DFT results

CaCuTeF (P4/nmm), -0.75% isotropic strain within the (001) plane / PBEsol / theoretical band gap 1.78 eV
r-BN / TPSSh / theoretical smallest direct gap 5.688 eV; vs measured: BN (hexagonal (layered), P63/mmc): smallest direct gap 6.42 eV (film, 300 K, photocurrent excitation spectroscopy)
AgCuAl2O4 (silver copper aluminum oxide) (P-6m2), -1% isotropic strain within the (0001) plane / r2SCAN / lowest zone-center optical phonon frequency (negative if imaginary) 62.81 cm⁻¹ / average κL at 300 K 46.97 W/mK / κ_lat ⊥ c at 300 K 53.21 W/mK / c-axis lattice thermal conductivity at 300 K 34.49 W/mK / average κL at 300 K (isotopically pure) 47.62 W/mK
scheelite-type ScVO4, +0.75% isotropic strain within the (001) plane / G0W0+BSE / binding energy E_bind of the lowest momentum-direct exciton 0.786 eV / first bright exciton energy EX 3.544 eV / n_BSE(589 nm) 2.410
BaPbLu4O8 (barium lead lutetium oxide) (Amm2) / CHGNet 0.3.0 (machine-learned potential) / V/N 14.9 Å³ per atom
SrMoF6 (strontium molybdenum fluoride) (P312), -0.8% isotropic strain within the (11-20) plane / HSE06 (remark: without LO-TO splitting) / highest phonon wavenumber at q = 0 (without LO–TO splitting) 624 cm⁻¹
Rb2Zn2OSeS (Cm) / GAM / formation energy from the elements -0.95 eV/atom
Ca2AlIn3O8 (calcium aluminum indium oxide) (Pm) / r2SCAN / static dielectric constant κ 16.5
LiGaSSe (I212121) / OFR2 / theoretical smallest direct gap 2.814 eV
Sr2GeO4 (I4/mmm), -1% isotropic strain within the (001) plane / PBEsol / static dielectric constant κ 15.5
NbTa2W3 (P4/mmm) / PBEsol / C33 393.2 GPa / C44 73.24 GPa / free-carrier plasma energy averaged over all directions 7.955 eV / ab-plane unscreened plasma frequency 8.152 eV / ħω_p,c 7.545 eV / mean ρ0 × λ over crystal directions 6.787 10⁻¹⁶ Ω m²
SrLaZn2Sb2 (strontium lanthanum zinc antimonide) (P-3m1) / PBEsol / C33 66.76 GPa / C44 40.63 GPa / free-carrier plasma energy averaged over all directions 3.242 eV / ab-plane unscreened plasma frequency 3.169 eV / mean ρ0 × λ over crystal directions 21.95 10⁻¹⁶ Ω m² / basal-plane ρλ 24.13 10⁻¹⁶ Ω m²
Hf-Ag-Ga compound HfAgGa2 (P4/mmm) / PBEsol / formation energy from the elements -0.35 eV/atom
In4NAs2Sb (I-4) / vdW-DF-cx (remark: doubtful: it includes the strain energy of another functional's geometry) / formation energy from the elements -0.05 eV/atom
Cd3S2Se (Immm) / rVV10 / theoretical band gap 0.00 eV
K2MgSiS4 (I-42m) / AM05 / formation energy from the elements -1.11 eV/atom
TaO2 (tantalum oxide) (P-3m1) / HSE06+D3(BJ) / V/N 12.1 Å³ per atom; vs measured: TaO2 (I41/a): volume 11.31 Å³/atom (diffraction)
CrB-type YSi, +1.6% strain applied along the [100] axis / r2SCAN+D3(BJ)-ATM / density of electronic states g(E) within roughly 0.2 eV on either side of the Fermi level 0.471 states/eV per atom / average electron speed at the Fermi level 4.804 10⁵ m/s / E_strain 2.505 meV/atom / uniaxial tensile stress (negative in compression) 2.341 GPa
BaSi2 (barium silicide) (P6/mmm), uniaxial [11-20] strain of +1%, laterally clamped / r2SCAN / mean nearest-neighbor separation 2.756 Å / minimum first-shell coordination distance d_min of Si 2.389 Å / largest Si–ligand distance in the first coordination shell 2.390 Å
Ni2GaSb (P-6m2) / LDA / formation energy from the elements -0.25 eV/atom
MgZn2O3 (magnesium zinc oxide) (P3m1), +1% isotropic strain within the (0001) plane / r2SCANh / theoretical smallest direct gap 2.630 eV; vs measured: MgZn2O3 (alloy, P63mc): band gap 3.99 eV (film, optical transmission)
BaSrSe2O6 (R-3) / PBEsol / V/N 17.6 Å³ per atom
K3Lu3Se4S2 (C2/m) / r2SCAN+D3(BJ) / formation energy from the elements -2.05 eV/atom
TaNi5 (P-62m), on the lattice of VNi5 / r2SCAN / density of electronic states g(E) within roughly 0.2 eV on either side of the Fermi level 0.721 states/eV per atom